- Ba2ScF7 (space group Immm): HSE06 calculated E_gap 7.53 eV
- orthorhombic GeSe: HSE06 calculated E_gap 0.33 eV; vs experiment: band gap = 1.0 eV (single crystal, optical absorption)
- ordered SiI₀.₅Cl₀.₅ (space group P3m1): HSE06 calculated E_gap 1.49 eV
- NaZn₂Cl₅ (space group P2₁): r²SCAN+rVV10 calculated E_gap 4.54 eV
- YOS (space group P-3m1): HSE06 calculated E_gap 1.83 eV
- KAgNiF₆ (space group F-43m): r²SCAN+U calculated E_gap 1.08 eV
- PtGeS (space group Pca2₁): GW (G0W0@r²SCAN) calculated E_gap 1.41 eV
- SnBrF (space group Cmcm): optB86b-vdW calculated E_gap 2.04 eV
- ordered Na₁.₅Li₀.₅TiO₃ (space group C2/c): HSE06 calculated E_gap 4.95 eV
- BaZr₂SbTe₅ (space group Imm2): r²SCAN+rVV10 calculated E_gap 0.00 eV
- BaTiSi3O9 (space group P-6c2): HSE06 calculated E_gap 5.04 eV
- C15 TaV₂ (space group Fd-3m): r2SCAN calculated E_gap 0.00 eV; vs experiment: band gap = 0 eV (C-15, a metal, no gap)